Calculated properties

At the DFT-HSE06 level, tetragonal Al₂GeS [I4̄2d] shows a calculated E_g of 1.8 eV. According to r2SCAN+rVV10, the (101̄1) surface plane of CuPt-ordered Ga₀.₅Al₀.₅As [R3m] (remark: may be polar) has a surface energy γ of 1.1 J/m². According to r2SCAN+U+rVV10, the (1 1 0) surface plane of tetragonal VMo₂O₆ [P4₂/mnm] has an IP of 5.1 eV. According to DFT-r2SCAN, the (101̄4) surface plane of rhombohedral Ca₇Zr₈Sn(BO₃)₁₆ [R3̄] has a surface energy γ of 0.9 J/m². At the a search for hops corrected in HSE06 (with a learned potential, which alone relaxed some or all structures) level, tetragonal BaY₂PdO₅ [P4/mbm] (remark: here with no correction for the supercell's size) shows a HSE06 migration barrier of interstitial Cu along the lowest-energy path of 0.43 eV. According to r2SCAN+rVV10, rhombohedral Ca₄ZnO₅ [R3̄m] has a volume per atom of 13 A^3/atom. According to DFT-r2SCAN, monoclinic Ca₃LaIr [C2/m] has a ΔH_f of -0.3 eV/atom. According to DFT-r2SCAN, the (1 1 1̄) surface plane of monoclinic MgRuO₄ [P2/c] has a surface energy γ of 0.9 J/m². According to DFT-r2SCAN, monoclinic SrTi₂O₅ [C2] has a clamped-ion permittivity ε_∞ computed with the r2SCAN functional of 4.78. At the r2SCAN+rVV10 level, orthorhombic K₂Pt₃Te₄ [Fmmm] shows a rigidity modulus of 10 GPa and an elastic modulus (E) of 28 GPa. At the DFT-HSE06 level, monoclinic RbNaTe₅ [Cm] shows a calculated E_g of 0.5 eV. At the DFT-r2SCAN level, monoclinic Y₃Zr₂N₄ [C2/m] shows a ρ of 6.09 g/cc, a decomposition energy (negative if stable) of 42 meV per atom, a cohesion energy of 6.50 eV/atom and a density of states at the Fermi energy of 0.29 per eV per atom. According to r2SCAN+U, monoclinic MgCoP₂O₇ [C2] has a ρ of 3.61 g/cc and a decomposition energy (negative if stable) of 5 meV per atom. At the DFT-r2SCAN level, tetragonal CuAl [P4/nmm] shows a volume per atom of 13 A^3/atom. In experiments on CuAl (C2/m), the volume is 14.03 Å³/atom (diffraction). At the DFT (LDA) level, the (3 1 1) surface plane of cubic ordered W₀.₂₅Mo₀.₇₅ [Fm3̄m] shows an E_vac − E_F of 4.2 eV. At the DFT-r2SCAN level, tetragonal YAgSb₂ [P4/nmm] shows a ΔH_f of -0.7 eV/atom. According to r2SCAN+rVV10, orthorhombic NaMgF₃ [Cmcm] has a B_0 of 75 GPa. In the lab, it shows a bulk modulus of 54 GPa (powder, high-pressure XRD equation of state extrapolated to zero pressure). According to r2SCAN+rVV10, the (1 1 1) surface plane of orthorhombic ZnP [Pbca] (remark: about 0.3 eV more on a face of like energy) has a semilocal electron affinity χ = E_vac − E_C of 3.32 eV and an ionization energy (IE) calculated with a semilocal XC functional of 4.31 eV. At the DFT-r2SCAN level, the (3 3 1) surface plane of Heusler Ni₂ZrAl (no spin) shows a surface energy γ of 2.0 J/m². At the DFT-r2SCAN level, Pr2FeRuSi2 [P-4m2] shows a B_0 of 73 GPa. According to r2SCAN+rVV10, monoclinic Ag₈PbCd₃Si₄Te₈Se₈ [C2] has a calculated E_g (direct) of 0.94 eV. At the r2SCAN+rVV10 level, rhombohedral Al₂(CN₂)₃ [R3̄c] shows a ρ of 2.51 g/cc, a decomposition energy (negative if stable) of 58 meV per atom and a cohesion energy of 5.97 eV/atom. According to DFT-r2SCAN, orthorhombic ZrRh [Pnma] has a B_0 of 167 GPa. According to DFT-r2SCAN, triclinic Li₂Mg₂Ag₅ [P1̄] has a ρ of 6.44 g/cc, a decomposition energy (negative if stable) of 26 meV per atom, a cohesion energy of 2.48 eV/atom and a density of states at the Fermi energy of 0.28 per eV per atom.